Computed values

We ran r2SCAN on HfZrTi₂N₄ in #166 and found that its volume is 10.7 Å³/atom.

We ran PET-OMat-S (machine-learned potential) on Zr₂TiRh₃ in #71 and found that its volume is 17.3 Å³/atom.

When Cu₄In₄Te₃SeS₄ in #1 is calculated with B3LYP+SOC, the volume is 26.6 Å³/atom.

When MgCu₂In₂S₅ in #8 is calculated with PET-MAD-S 1.6 (machine-learned potential), the volume is 21.5 Å³/atom.

When CaHgAs in #12 is calculated with HSE06, the volume is 25.8 Å³/atom.

When PbAl₂TiO₆ in #15 is calculated with HSE06, the volume is 13.4 Å³/atom.

We ran PBEsol on Mo₄Co₃ in #191 and found that its volume is 12.9 Å³/atom.

When Cu3Au-type MnNi₃ is calculated with r2SCAN, the volume is 11.2 Å³/atom. Experiment gives MnNi3 (Pm-3m) a volume of 11.60 Å³/atom (diffraction).